Calculated properties

* Cs1 I6 Rb1 Te1 (F-43m), ε_[001] = +1.5%, uniaxial: PBE electron band mass 0.32 m_0
* Al2 B1 N4 Sc1 (Cm), same cell size and shape as GaAl<sub>2</sub>BN<sub>4</sub>: PBE+D3(BJ) calculated lowest direct bandgap 1.393 eV
* Hf3 Mo1 N6 Ti2 (Pm): r²SCAN V/N 11 A^3/atom
* In1 N4 Sc1 Y2 (R-3m): TPSS (remark: doubtful: it includes the strain energy of another functional's geometry) formation energy -1.3 eV/atom
* InAu2Tm (Fm-3m), at the lattice parameters of TmCu2In: PBE+U density of electronic states g(E) within roughly 0.2 eV on either side of the Fermi level 0.405 states/eV per atom, mean Fermi velocity ⟨v<sub>F</sub>⟩ 8.698 10⁵ m/s, degree of spin polarisation around E<sub>F</sub> -4.79 %, maximum local spin moment 1.043 μB
* Ga1 In1 S2 (R3m), (0001) plane strained biaxially by +1%: MACE-MPA-0+D3(BJ) (machine-learned potential) elastic strain energy 1.580 meV/atom, mean in-plane stress σ<sub>∥</sub> (positive = tensile) 1.011 GPa
* Ge1 O4 Si1 (Cmmm): PBEsol electron band mass 0.34 m_0
* O6 Pb2 Ti1 Zr1 (P4/mmm): mBJ m<sub>h</sub>* (harmonic average over directions) 0.533 m_0
* MgCuPI (P4/mmm): PET-OMat-S (machine-learned potential) formation energy -0.1 eV/atom
* TiSiC2 (P63mc): LDA (remark: without LO-TO splitting) highest-frequency Γ mode without LO–TO splitting 802 cm-1
* hcp Zn (P6<sub>3</sub>/mmc), (11-20) plane strained biaxially by +2.25%: SevenNet-l3i5 (machine-learned potential) V/N 16 A^3/atom; vs experiment: unstrained Zn (P63/mmc): volume 15.21 Å³/atom (diffraction)
* PF5 (P63/mmc): r2SCAN+D3(BJ) (remark: doubtful) a-axis length 5.380 Å; vs experiment: a = 5.563, c = 6.176 Å (hexagonal, frozen solid)